DFT results

formula; space group; system; theory; result; expt.
In2GeSe; I-42d; -; HSE06; calculated minimum vertical gap between the valence and conduction bands 0.49 eV; -
Cd3Al2Si3O12 garnet; -; -; PBE0; "calculated minimum vertical gap between the valence and conduction bands 5.81 eV; calculated fundamental gap including spin–orbit effects 5.69 eV; density ρ 5.37 g/cm³; E_hull (compound itself excluded from the hull) 0 meV per atom"; -
Zn2SnSiP4; I-4; -; HSE06; "calculated minimum vertical gap between the valence and conduction bands 2.20 eV; density ρ 3.99 g/cm³; E_hull (compound itself excluded from the hull) 8 meV per atom"; -
cubic BaSnO3; -; -; HSE06; calculated minimum vertical gap between the valence and conduction bands 3.08 eV; smallest direct gap = 3.5 eV (cubic perovskite, approximate)
LiCuO; I4/mmm; -; HSE06; calculated minimum vertical gap between the valence and conduction bands 3.00 eV; -
KBi2CuS4; Cmc21; -; HSE06; calculated minimum vertical gap between the valence and conduction bands 1.50 eV; -
double perovskite Ba2ZnMoO6; -; -; HSE06; calculated minimum vertical gap between the valence and conduction bands 3.68 eV; -
TlHgSbTe3; Cmc21; -; HSE06; calculated minimum vertical gap between the valence and conduction bands 0.91 eV; -
NaGeN; P63mc; -; HSE06; "calculated minimum vertical gap between the valence and conduction bands 3.01 eV; calculated fundamental gap including spin–orbit effects 2.66 eV"; -
BaGa2GeS6; P1; no spin; HSE06; "calculated minimum vertical gap between the valence and conduction bands 3.55 eV; density ρ 3.76 g/cm³"; "BaGa2GeS6 (alloy, R3): band gap = 3.23 eV; BaGa2GeS6 (trigonal, R3): density = 3.902 g/cm³ (X-ray density)"
Bi2Cu4O5; Pnna; -; HSE06; calculated minimum vertical gap between the valence and conduction bands 2.18 eV; -
Sr2Ca2P2O; I4/mmm; -; HSE06; calculated minimum vertical gap between the valence and conduction bands 1.88 eV; -
BeIn2Te4; I-4; -; HSE06; "calculated minimum vertical gap between the valence and conduction bands 1.76 eV; calculated fundamental gap including spin–orbit effects 1.43 eV"; -
NaRh(SO4)2; C2/m; -; HSE06; calculated minimum vertical gap between the valence and conduction bands 3.50 eV; -
orthorhombic Sr2ScGaO5; -; -; HSE06; calculated minimum vertical gap between the valence and conduction bands 4.51 eV; -
TiSi2-type RuAl2; -; -; HSE06; calculated minimum vertical gap between the valence and conduction bands 1.71 eV; -
AgCuGa2Se4; I-42m; -; HSE06; "calculated minimum vertical gap between the valence and conduction bands 0.83 eV; density ρ 5.52 g/cm³; E_hull (compound itself excluded from the hull) 32 meV per atom"; -
Ca2PbSiN4; I-42m; -; HSE06; calculated minimum vertical gap between the valence and conduction bands 1.66 eV; -
bixbyite In2O3; Ia-3; -; HSE06; "calculated minimum vertical gap between the valence and conduction bands 2.60 eV; calculated fundamental gap including spin–orbit effects 2.59 eV"; optical gap = 3.75 eV (direct, undoped), band gap = 2.7 eV (300 K, indirect)
Y6MgSi2Se14; P3; -; HSE06; calculated minimum vertical gap between the valence and conduction bands 2.91 eV; -
PbZrO4; P2/c; -; r2SCAN; calculated minimum vertical gap between the valence and conduction bands 2.43 eV; -
SiTeS; P21/c; -; HSE06; "calculated minimum vertical gap between the valence and conduction bands 2.75 eV; calculated fundamental gap including spin–orbit effects 2.64 eV"; -
GaSbO4·H2O; P-1; -; HSE06; calculated minimum vertical gap between the valence and conduction bands 3.53 eV; -
LaGaTe2; R-3m; -; HSE06; calculated minimum vertical gap between the valence and conduction bands 1.80 eV; -